| Compound | Space group | Case | lab value | Theory | Remark | Result |
|---|---|---|---|---|---|---|
| CrB-type calcium monosilicide | - | gallium atom occupying a silicon lattice site (GaSi), substituted fraction x = 1/16 | - | PET-MAD-S 1.6 (machine-learned potential) | - | energy of substitution 0.1 eV |
| InAl2N3 | Cmc21 | (110) surface, 14.7 Å film | - | PBE0@PBE | - | valence band maximum below the vacuum level 6.6 eV |
| monoclinic ordered InAl$_{0.5}$Ga$_{0.5}$O$_{3}$ | Cm | - | - | DFT (PBEsol) | - | effective mass of electrons 0.24 m_e |
| HfSeTe | - | As substituting for Te in a sheet, 25% As | - | WC | doubtful | DOS within ~0.4 eV of E$_{F}$ 0.266 states/eV per atom |
| Pb₆SeSTe₄ | Cmmm, no. 65 | - | - | TPSS | doubtful: it includes the strain energy of another functional's geometry | E$_{f}$ -0.4 eV/atom |
| orthorhombic chromium(III) oxychloride | Pmmn | isolated sheet, 3L | - | DFT (PBE) | - | valence band maximum below the vacuum level 5.7 eV |
| rhombohedral antimony | R$\bar{3}$m | neutral interstitial boron ($\mathrm{B_{i}}$), supercell size: 32 atoms | - | DFT (r2SCAN) | - | DOS within ~0.4 eV of E$_{F}$ 0.332 states/eV per atom |
| BaSrAl8 | C2/m | neutral Al vacancy (site 1 of 3), 30-atom cell | - | HSEsol | doubtful | total spin moment per cell 1 μB |
| SnSSe | P63mc | sheet, 4 layers | - | PBE+D3(BJ) | - | avg. NN distance r$_{NN}$ 2.639 Å; thickness d from the bottommost to the topmost atom 20.77 Å; average interlayer spacing 5.899 Å |
| triclinic CuCoAs$_{4}$(110) slab | P$\bar{1}$ | 8.7 Å thick film | - | DFT (PBE) | - | surface energy per unit area 0.4 J/m^2 |
| triclinic PbLi$_{3}$KO$_{4}$ | P$\bar{1}$ | - | - | DFT-LDA | doubtful: it includes the strain energy of another functional's geometry | E$_{f}$ -1.9 eV/atom |
| monoclinic KO$_{3}$Cl(010) slab | - | 5.6 Å thick film | bulk KO3Cl (P21/m): band gap 8.0 eV (reflection and photoemission yield spectra) | BLYP | - | calculated E$_{g}$^dir 5.658 eV |
| FePS3 | C2/m | sheet, 2 layers | - | rev-vdW-DF2 | - | net magnetization 0.7 μB per atom |
| monoclinic GeSi$_{2}$N$_{4}$ | P2$_{1}$/m | neutral interstitial nitrogen ($\mathrm{N_{i}}$), 28-atom simulation cell, with respect to the elemental phases | - | SevenNet-0+D3(BJ) (machine-learned potential) | - | E$_{f}$ 3.7 eV |
| trigonal ordered In$_{0.5}$Ga$_{0.5}$S$_{0.25}$Se$_{0.75}$ | P3m1 | neutral selenium on the sulfur site (SeS), 32-atom supercell, +1% in-plane biaxial strain, (0001)-oriented in the ordered crystal's frame, pure-element reservoirs | - | DFT-LDA | doubtful: it includes the strain energy of another functional's geometry | E$_{f}$ 0.1 eV |
| Hg2Zn3S5 | R3m | (11-20) surface, 7.8 Å film | - | HSEsol | - | valence band maximum below the vacuum level 6.5 eV |